MACE-MPA-0 (machine-learned potential) gives Nb4Rh4Sn3Sb (P-43m, No. 215) (on the lattice of Nb4Rh4Bi3Sb) (remark: without LO-TO splitting) a top zone-centre optical mode of 189 cm⁻¹.

HSE06 predicts that KLaS2 (R-3m, No. 166) (+3% uniaxial strain along [1-100]) (remark: without LO-TO splitting) has a top zone-centre optical mode of 240 cm⁻¹.

LDA gives ordered GeSe0.75Te0.25 (Cmmm, No. 65) (remark: without LO-TO splitting) a top zone-centre optical mode of 192 cm⁻¹.

GFN1-xTB (tight binding) predicts that 1T-TiS2 (+3.6% shear strain between [1-100] and [11-20]) (remark: without LO-TO splitting) has a top zone-centre optical mode of 312 cm⁻¹.

LDA gives ordered ZnS0.5Se0.5 (P-4m2, No. 115) (remark: without LO-TO splitting) a top zone-centre optical mode of 325 cm⁻¹.

r²SCAN predicts that ScCu2Sn3 (P6/mmm, No. 191) (on the lattice of ScCu2Al3) (remark: without LO-TO splitting) has a top zone-centre optical mode of 412 cm⁻¹.

r²SCAN predicts that B5N2PAs2 (Cm, No. 8) (remark: without LO-TO splitting) has a top zone-centre optical mode of 919 cm⁻¹.

PET-OMAD-S (machine-learned potential) gives BaSr2Te3 (P-3m1) (remark: without LO-TO splitting) a top zone-centre optical mode of 148 cm⁻¹.

SevenNet-l3i5 (machine-learned potential) predicts that ordered Sn0.375Ge0.625 (Pmm2, No. 25) (remark: without LO-TO splitting) has a top zone-centre optical mode of 222 cm⁻¹.

r²SCAN gives HgZn2Te3 (Imm2, No. 44) (remark: without LO-TO splitting) a top zone-centre optical mode of 179 cm⁻¹.

PBEsol gives Na3WO3F3 (R3, No. 146) (remark: without LO-TO splitting) a top zone-centre optical mode of 913 cm⁻¹.

PET-OMAD-S (machine-learned potential) gives TaSi2C3 (P3m1, No. 156) (remark: without LO-TO splitting) a top zone-centre optical mode of 800 cm⁻¹.

In the lab, unstrained ScVO4 (I41/a) shows a highest zone-centre phonon of 826.1 cm⁻¹ (powder, Raman). PBEsol predicts that ScVO4 (P2/c, No. 13) (-1.6% uniaxial strain along [010]) (remark: without LO-TO splitting) has a top zone-centre optical mode of 848 cm⁻¹.

r²SCAN predicts that Zr2GaN (R-3m, No. 166) (on the lattice of Ti2GaN) (remark: without LO-TO splitting) has a top zone-centre optical mode of 653 cm⁻¹.

PBEsol gives Ta3NbNi2 (Fmm2) (remark: without LO-TO splitting) a top zone-centre optical mode of 340 cm⁻¹.

PET-MAD-S 1.6 (machine-learned potential) predicts that Ca2GeS3 (P-3m1, No. 164) (remark: without LO-TO splitting) has a top zone-centre optical mode of 317 cm⁻¹.

r²SCAN predicts that Ag2CdSiSe3Te (Cm, No. 8) (remark: without LO-TO splitting) has a top zone-centre optical mode of 400 cm⁻¹.

PET-OMat-S (machine-learned potential) predicts that ordered Ga0.5Al0.5Se (Pnma, No. 62) (remark: without LO-TO splitting) has a top zone-centre optical mode of 410 cm⁻¹.

r²SCAN gives Cs2LiIrBr6 (P-3m1, No. 164) (remark: without LO-TO splitting) a top zone-centre optical mode of 269 cm⁻¹.

PET-OMat-S (machine-learned potential) gives HgZn5S3Se3 (P3m1) (remark: without LO-TO splitting) a top zone-centre optical mode of 313 cm⁻¹.

HSEsol gives Ru4Zn3NiP4 (P-43m, No. 215) (remark: without LO-TO splitting) a top zone-centre optical mode of 406 cm⁻¹.

Experiment gives SrTiO3 (cubic perovskite, Pm-3m) a highest zone-centre phonon of 546.1 cm⁻¹ (single crystal, 300 K, FTIR reflectivity). PET-MAD-S 1.6 (machine-learned potential) predicts that tetragonal SrTiO3 (remark: without LO-TO splitting) has a top zone-centre optical mode of 816 cm⁻¹.

PBEsol gives SrMgAu2Si2 (P-3m1, No. 164) (remark: without LO-TO splitting) a top zone-centre optical mode of 284 cm⁻¹.

PBEsol predicts that CoNi2Cd3 (P4/mmm, No. 123) (on the lattice of CoNi2Ga3) (remark: without LO-TO splitting) has a top zone-centre optical mode of 324 cm⁻¹.

PBEsol predicts that Zn3Be3Se5Te (P3m1, No. 156) (remark: without LO-TO splitting) has a top zone-centre optical mode of 548 cm⁻¹.

MACE-MPA-0 (machine-learned potential) gives CoCu8 (I4/mmm) (remark: without LO-TO splitting) a top zone-centre optical mode of 209 cm⁻¹.

r²SCAN gives Ag2PbI4 (C2/m) (remark: without LO-TO splitting) a top zone-centre optical mode of 125 cm⁻¹.

PET-OMat-S (machine-learned potential) predicts that LiTlRuH6 (P312, No. 149) (remark: without LO-TO splitting) has a top zone-centre optical mode of 1978 cm⁻¹.

In experiments on unstrained TiO2 (rutile, P42/mnm), the highest zone-centre phonon is 826 cm⁻¹ (Raman). HSE06 predicts that brookite TiO2 (Pbca, No. 61) (+4.5% shear strain between [100] and [001]) (remark: without LO-TO splitting) has a top zone-centre optical mode of 884 cm⁻¹.

PBEsol gives SnSTe (I2_12_12_1, No. 24) (-3% uniaxial strain along [100], other dimensions held) (remark: without LO-TO splitting) a top zone-centre optical mode of 315 cm⁻¹.

PBEsol gives BaZnH2O2At2 (Cm, No. 8) (remark: without LO-TO splitting) a top zone-centre optical mode of 3575 cm⁻¹.

PBEsol gives Nb5Mo (Cmmm, No. 65) (-3.6% uniaxial strain along [010]) (remark: without LO-TO splitting) a top zone-centre optical mode of 243 cm⁻¹.